Calculated properties

r²SCAN+rVV10 gives VAlCaO5 (C2/c) a volume per atom of 11 Å^3/atom.
DFT (r2SCAN) predicts that Al8Ca4TeSe15 (P2) has a volume per atom of 26 Å^3/atom.
r²SCAN+rVV10 predicts that InNiNb (F-43m) has a volume per atom of 17 Å^3/atom.
DFT (r2SCAN) gives KI (P63/mmc) a volume per atom of 56 Å^3/atom. As measured, KI (Fm-3m) has a volume of 44.09 Å³/atom (diffraction).